Simulation summary

When BiBa2NbO6 (double perovskite, R-3) is measured, the band gap is 2.8 eV (film, 300 K, UV-vis-NIR absorption). Within HSE06, tetragonal bismuth barium niobium oxide (BiBa2NbO6) (space group P4/mmm) is found to have a calculated energy band gap of 0.00 eV.
When unstrained GeO2 (rutile, P42/mnm) is measured, the band gap is 4.68 eV (10 K, optical absorption). rutile germanium dioxide (+2% biaxial strain in (001), no Poisson relaxation) was studied in HSE06@PBE, where its calculated energy band gap equals 2.90 eV.
Within PBE, Sr2NCl (space group R-3m) is found to have a calculated energy band gap of 1.94 eV.
Within PBE+D3(BJ), trigonal ordered In0.5Ga0.5Se0.75Te0.25 (space group P3m1) is found to have a calculated energy band gap of 0.00 eV.
tetragonal scandium tantalate (ScTaO4) (space group P-4m2) (lattice fixed to that of YTaO4) was studied in WC, where its calculated energy band gap equals 2.50 eV.
tetragonal Ta-Ti-Nb-Cu compound TaTiNb2Cu4 (space group P4mm) (at p = 4 GPa) was studied in r²SCAN, where its calculated energy band gap equals 0.00 eV.
When TiO2 (P42/mnm) is measured, the band gap is 3.03 eV (rutile). rutile (titanium dioxide) was studied in PBEsol, where its calculated energy band gap equals 1.87 eV.
Within PBE, trigonal Mn-Fe-Pt compound MnFePt (space group P3m1) (lattice fixed to that of MnFeNi) is found to have a calculated energy band gap of 0.00 eV.
Measurements on Si3N4 (c (cubic), Fd-3m) find a band gap of 4.8 eV. Within revPBE, beta-silicon nitride (space group P63/m) is found to have a calculated energy band gap of 4.29 eV.
Within HSE06, tetragonal lead scandium tantalate (Pb2ScTaO6) (space group P4/mmm) (at p = 4 GPa) is found to have a calculated energy band gap of 3.11 eV.
Experimentally, Bi (phase not stated) has a band gap of 0.8 eV (monolayer, planar honeycomb bonded to SiC(0001), topologically nontrivial gap). Within TPSS, Bi-IV (space group Cmce) (+5.4% shear strain between [010] and [100]) is found to have a calculated energy band gap of 0.00 eV.
As measured, SnS2 (P-3m1) has a band gap of 2.28 eV (single crystal, 300 K, indirect, XPS and IPES). 2H-tin disulfide (space group P-3m1) was studied in r2SCAN+rVV10, where its calculated energy band gap equals 1.71 eV.
Measurements on AlGaO3 (alloy, R-3c) find a band gap of 6.45 eV (film, XPS energy-loss onset). β-AlGaO3 (uniaxial [010] strain of +1.5%) was studied in PBEsol, where its calculated energy band gap equals 2.87 eV.
Within PBEsol, trigonal hafnium niobium vanadium nitride (HfNb2V3N6) (space group P3m1) (uniaxial [11-20] strain of -1%) is found to have a calculated energy band gap of 0.00 eV.
Within r²SCAN, a 2D sheet of YTeI is found to have a calculated energy band gap of 2.51 eV.
Experimentally, ZrS2 (C6, P-3m1) has a band gap of 1.68 eV (indirect). tetragonal zirconium disulfide (ZrS2) (space group I41/amd) was studied in HSE06@PBE, where its calculated energy band gap equals 1.18 eV.